Calculated properties

Compound, Symmetry, System, Theory, Remark, Result, measured
CrYGe₂, "Cmcm, no. 63", -, PET-OMat-S (machine-learned potential), -, formation energy -0.30 eV per atom, -
Zn4C3, R-3m, -, PET-OMAD-S (machine-learned potential), -, elastic constant C44 10.83 GPa; Poisson's ratio (Hill average) 0.419; longitudinal speed of sound in a polycrystal 5.206 km/s; transverse speed of sound in a polycrystal 1.944 km/s; elastic Debye temperature 287.1 K, -
Ga₅P₂As₂Sb, "Cm, no. 8", -, DFT-PBEsol, -, hole mass (harmonic mean over directions) 0.104 m_e, -
SnSi7, I-42m, on the lattice of GeSi7, DFT-PBE, -, calculated band gap 0.32 eV, -
3R-tungsten(IV) sulfide, -, +2% (101̄0) biaxial strain, PBE+D3(BJ), without LO-TO splitting, highest zone-center phonon 427 cm⁻¹, "unstrained WS2 (P63/mmc): highest zone-centre phonon 438.3 cm⁻¹ (powder, 300 K, infrared reflectance)"
Sn₃SrBa₂O₉, "Pm, no. 6", cell parameters taken from Ba₂SrTi₃O₉, DFT-PBE, doubtful, calculated band gap 1.69 eV, -
Si, Pm-3m, -, vdW-DF-cx, -, elastic constant C44 12.06 GPa; Poisson's ratio (Hill average) 0.360, Si (Fd-3m): Poisson's ratio 0.279
SnTiS₄, "P3m1, no. 156", -, PBE+D3(BJ), -, volume 20.6 Å³ per atom, -